Computed values

[r2SCAN] Ni₄Co₃Pt₃ (P3m1, trigonal): density of states within about 0.2 eV of the Fermi level = 0.952 states/eV per atom, spin polarisation near the Fermi level = -66.84 %, largest spin moment on one atom = 1.967 μB
[MACE-MPA-0 (machine-learned potential)] AgCrTa₂ (P4/mmm, tetragonal) (remark: doubtful: it relaxed to a cell whose proportions differ from the given one's by over 8%; without LO-TO splitting): highest zone-center phonon = 176 cm⁻¹
[HSE06] discandium trisulfide (Fddd, orthorhombic), -1.2% biaxial strain in the (001) plane: computed smallest direct gap = 1.910 eV, hole mass (harmonic mean over directions) = 0.492 m_e, energy relative to the unstrained cell = 2.525 meV/atom, mean in-plane stress, positive in tension = -1.609 GPa; vs measured: unstrained Sc2S3 (Fddd): band gap = 2.53 eV (powder, diffuse reflection spectroscopy)
[HSE12] La₄HF₃Cl₈ (Imm2, orthorhombic), at 1 GPa: computed band gap = 5.87 eV
[r²SCAN+D3(BJ)] PtHfS₄ (P1, triclinic): electron effective mass = 0.79 electron masses
[r2SCAN] Ru₃VTa₂ (P6₃/mmc, hexagonal), on the lattice of Ta2VFe3: mean distance to the nearest neighbour = 2.545 Å, mean distance from the Ru site to its 12 nearest neighbours = 2.658 Å
[PBEsol] Al₄CuAg₂ (R-3m, rhombohedral): density of states within about 0.2 eV of the Fermi level = 0.272 states/eV per atom
[WC] BiSr₂SbO₄BrCl (Pm, monoclinic), at 8 GPa: electron effective mass = 0.64 electron masses
[PET-OMat-S (machine-learned potential)] Mn₃BaO₄ (Cmmm, orthorhombic) (remark: without LO-TO splitting): highest zone-center phonon = 532 cm⁻¹
[LDA] Zn₄Cu₃Ag (P4/mmm, tetragonal), +1.5% uniaxial strain along [001]: density of states within about 0.2 eV of the Fermi level = 0.258 states/eV per atom, energy relative to the unstrained cell = 0.559 meV/atom, uniaxial stress, positive in tension = 0.617 GPa
[EAM (force field)] Ta₇Ti (P4/mmm, tetragonal), +2% uniaxial strain along [001]: energy relative to the unstrained cell = 2.772 meV/atom, uniaxial stress, positive in tension = 2.557 GPa
[HSE06] GaAu₃Sr (P4/nmm, tetragonal): formation energy = -0.55 eV per atom
[optB88-vdW] Pd₄W₃V₅ (I4mm, tetragonal), I4mm order with 67% unlike pairs (remark: doubtful: it includes the strain energy of another functional's geometry): formation energy = -0.08 eV per atom
[MACE-MPA-0 (machine-learned potential)] PdRhFe (P4/nmm, tetragonal): bulk modulus = 179 GPa
[LDA] Ge₂S₂SeTe (Pm, monoclinic), +1.5% biaxial strain in the (100) plane: computed band gap = 0.00 eV
[PBEsol] NbMoCN (P3m1): formation energy = -0.54 eV per atom
[HSE06] V₂MgO₅ (Cmcm, orthorhombic): largest spin moment on one atom = 1.030 μB
[r2SCAN] Sc2CuC2 (C2/m), -1% uniaxial strain along [001]: volume = 13.7 Å³ per atom
[PET-OMat-S (machine-learned potential)] SnFeMn (Pnma, orthorhombic): formation energy = 0.12 eV per atom
[PBEsol] SrCa2Pd9 (R-3m): formation energy = -0.53 eV per atom
[PBEsol] GaAlZn₂Y (P222₁, orthorhombic): formation energy = -0.43 eV per atom
[HSE06] Ga₆N₂P₃As (P3m1, trigonal): computed band gap = 0.00 eV
[r2SCAN] Ba3FeSn2O9 (P-3m1), at 2.5 GPa: magnetic moment = 0.27 μB per atom
[LDA] SnCr₂Nb₆ (Imm2, orthorhombic), +3% biaxial strain in the (001) plane: density of states within about 0.2 eV of the Fermi level = 1.113 states/eV per atom
[r2SCAN] Ni₁₂PdFe₃ (P4/mmm, tetragonal): elastic constant C13 = 166.2 GPa, elastic constant C33 = 287.5 GPa, elastic constant C44 = 134.3 GPa, largest spin moment on one atom = 3.211 μB, Poisson's ratio (Hill average) = 0.295, longitudinal speed of sound in a polycrystal = 6.087 km/s
[RPA@r²SCAN] W₂TiHfSi₂ (Amm2, orthorhombic): formation energy = -0.10 eV per atom
[MACE-MPA-0 (machine-learned potential)] SnNb₃O₆ (P6₃22, hexagonal): volume = 14.6 Å³ per atom
[HSE06] PdCsC₂N₂Br (I4/mmm, tetragonal): computed smallest direct gap = 3.033 eV
[HSEsol] Zn₄CdMgO₆ (P3, trigonal), +3% biaxial strain in the (0001) plane: computed band gap = 2.43 eV
[SCAN] ScRb₂SbSe₄ (P2/m, monoclinic): electron effective mass = 0.35 electron masses
[r2SCAN] BaSrBi4O8 (Cm): electron effective mass = 0.45 electron masses
[LAK] Sr2CrTaO6 (Fm-3m), spins ferromagnetic: largest spin moment on one atom = 2.781 μB